First-principles data

With r2SCAN meta-GGA, we obtain for TlSnI3 [Cmcm] a formation energy of -0.63 eV per atom. With r2SCAN meta-GGA, we obtain for EuTa3N5 [Cmcm] a volume of 11.9 Å³ per atom. Calculations on U3IrPt2Sn3 [P-6] with DFT (PBE) yield a formation energy of -0.48 eV per atom. With r2SCAN meta-GGA, we obtain for LiMn2N3 [P3112] a magnetic moment of 0.00 μB per atom. With r²SCAN+rVV10, we obtain for ScTeBr [R3m] a density of 4.58 g/cm³, an energy above competing phases of 62 meV/atom and a cohesive energy of 4.34 eV/atom. With r²SCAN+U, we obtain for FeSbO4 [P2/c] a magnetic moment of 0.00 μB per atom. With r2SCAN meta-GGA, we obtain for reidite-type HfSiO4 a formation energy of -3.40 eV per atom. When HfSiO4 (hafnon (zircon structure), I41/amd) is measured, the formation enthalpy is -2050.6 kJ/mol (298 K, drop solution calorimetry). Calculations on TiRe2O6 [C2/m] with r2SCAN meta-GGA yield a magnetic moment of 0.00 μB per atom. Calculations on La3Pt7Al2 [R-3m] with DFT (PBE) yield a magnetic moment of 0.00 μB per atom. Calculations on Cs2Cd3Nb2S9 [P1] with r2SCAN meta-GGA yield a volume of 32.2 Å³ per atom. With r2SCAN meta-GGA, we obtain for Ca6FeN5 [P63/mcm] a density of 2.99 g/cm³, an energy above competing phases of -12 meV/atom and a cohesive energy of 4.38 eV/atom. With vdW-DF3-opt2, we obtain for GeAs2Te4 [C2/m] a density of 6.11 g/cm³ and an energy above competing phases of 4 meV/atom. As measured, GeAs2Te4 (trigonal, R-3m) has a density of 6.26 g/cm³ (X-ray density). Calculations on Bi2O3 [Iba2] with r²SCAN+rVV10 yield a bulk modulus of 38 GPa. As measured, Bi2O3 (alpha, monoclinic, P21/c) has a bulk modulus of 85.4 GPa (powder, 300 K, high-pressure synchrotron XRD). Calculations on heazlewoodite-type Ni3Se2 with r²SCAN+rVV10 yield a volume of 14.7 Å³ per atom. In the lab, Ni3Se2 (R32) shows a volume of 15.21 Å³/atom (diffraction). With r²SCAN+rVV10, we obtain for K2Pt [I4/mcm] a volume of 31.0 Å³ per atom. Calculations on LiGdS2 [I4_1/amd] with r2SCAN meta-GGA yield a volume of 21.2 Å³ per atom.